crystal  space group  case  method  remark  result  measured
hexagonal MnCoGe  P63/mmc, hexagonal  -  DFT (r2SCAN)  -  lattice parameter a 4.066 Å; length of lattice vector c 5.331 Å  a = 4.067, c = 5.284 Å (neutron diffraction)
Hf3TaRu2  P4/mmm  -  DFT (r2SCAN)  -  lattice parameter a 3.227 Å; length of lattice vector c 10.29 Å  -
CrGa2S4  P-3m1  -  rVV10  -  lattice parameter a 3.722 Å; length of lattice vector c 12.15 Å; density ρ 3.643 g/cm^3; avg. NN distance rNN 2.352 Å; average layer-to-layer distance 12.15 Å  CrGa2S4 (spinel, Fd-3m): density = 4.31 g/cm³ (X-ray density)
Cs2KInCl6 (cesium potassium indium chloride)  Fm-3m, cubic  Hg at the In position (Hg(In)), on 1 of 4 sublattice sites  DFT (r2SCAN)  -  lattice parameter a 10.99 Å; mean dopant–neighbour distance over the 6 closest atoms 2.575 Å; volume change per atom 0.400 %  -
Ti3Pt2PdZn2Al  Amm2, orthorhombic  Mn at the Ti position (Mn(Ti)) (site 1 of 2), 11.1% Mn doping  DFT (r2SCAN)  doubtful: the cells may be in different spin or electronic states, so their differences needn't come from the stated change  lattice parameter a 2.837 Å; cell length b 12.86 Å; length of lattice vector c 7.419 Å; mean dopant–neighbour distance over the 13 closest atoms 2.824 Å; volume change per atom 0.271 %  -
AgTaF6 (silver tantalum fluoride)  P42/mcm, tetragonal  Zr at the Ta position (Zr(Ta)), on 1 of 4 sublattice sites  DFT (r2SCAN)  -  lattice parameter a 4.994 Å; length of lattice vector c 9.179 Å; mean dopant–neighbour distance over the 6 closest atoms 2.025 Å; volume change per atom -2.240 %  -
P2WO8  C2/m, monoclinic  -  r²SCAN+rVV10  -  lattice parameter a 15.39 Å; cell length b 5.147 Å; length of lattice vector c 6.901 Å; lattice angle β of the conventional cell 102.6 deg  -
Sn3Si5 (tin silicide)  Pm, monoclinic  Al at the Sn position (Al(Sn)) (site 1 of 3), on 1 of 12 sublattice sites  DFT-PBEsol  -  lattice parameter a 5.848 Å; cell length b 4.106 Å; length of lattice vector c 8.218 Å; mean dopant–neighbour distance over the 4 closest atoms 2.497 Å; volume change per atom -1.059 %  -